Calculations on SrCo2GeN (Cmcm) with PBEsol+DMFT yield a maximum dynamically screened moment of a d shell in the paramagnetic state of 0.242 μ_B and a largest instantaneous d-shell moment m_inst of 1.501 μ_B.
With r2SCAN, we obtain for Ba2YPd3Sb4 (C222) an a-axis length of 6.720 Å, a lattice constant b of 6.727 Å and a c-axis length of 11.80 Å.
Calculations on a neutral tin vacancy (VSn) in WSn3S4Se4 (R3m) (48-atom supercell) with r2SCAN+SOC yield a density of states N(E) averaged over approximately EF ± 0.4 eV of 0.304 states/eV per atom.
Calculations on the (11-20) face of TaNb2VC2 (P3m1) (6.1 Å slab) with r2SCAN yield a work function of 3.34 eV.
With HSEsol, we obtain for the (100) face of Rb2MgCl2Br2 (I4/mmm) (10.0 Å slab) a calculated energy gap of 4.94 eV.
With r2SCAN, we obtain for the (110) face of YScIn2N4 (P4mm) (4.7 Å slab) a conduction band minimum below the vacuum level of 2.96 eV.
Calculations on the (001) face of potassium monouranate (I4/mmm) (19.8 Å slab) with HSE06 yield an E_vac − E_VBM of 4.80 eV.
With HSE06, we obtain for K2PbSn2Se4 (C2/m) a shortest interatomic distance of 2.640 Å.
Calculations on the (100) face of CuHg2BS4 (I-4) (13.6 Å slab) with HSE12+SOC yield an E_vac − E_VBM of 6.45 eV.
With HSE06, we obtain for the (100) surface of Al2BAs3 (Imm2) (11.2 Å film) a surface energy per unit area of 0.73 J m⁻².
With PBEsol, we obtain for the (10-10) face of YNi2Ge (P63/mmc) (3.5 Å slab) a density of states N(E) averaged over approximately EF ± 0.2 eV of 1.013 states/eV per atom.
Calculations on the (001) surface of CoPt4Cu5 (P-1) (11.3 Å film) with HSE06 yield a magnetic moment per atom of 0.30 μ_B/atom.
Calculations on Co3Pd2 (P-6m2) with LDA (remark: doubtful: it includes the strain energy of another functional's geometry) yield a ΔHf of 0.11 eV/atom.
With PBEsol, we obtain for WNi3 (I4/mmm) a lowest zone-centre optic mode frequency (negative when imaginary) of 184.1 cm-1.
Calculations on Pd2B (Pnnm) with r2SCAN yield an a-axis length of 4.712 Å, a lattice constant b of 5.135 Å and a c-axis length of 3.146 Å. Experiment gives it a = 4.692, b = 5.127, c = 3.11 Å (diffraction, on the paper's own axes).
With PBEsol, we obtain for Ni substituting for S (site 2 of 3) in V5S8 (C2/m) (1 in 16) a density of states N(E) averaged over approximately EF ± 0.4 eV of 0.717 states/eV per atom, a DOS spin polarization near EF of 13.25 %, a cell spin magnetic moment of 2.535 μ_B and a largest single-site spin moment (m_max) of 1.299 μ_B.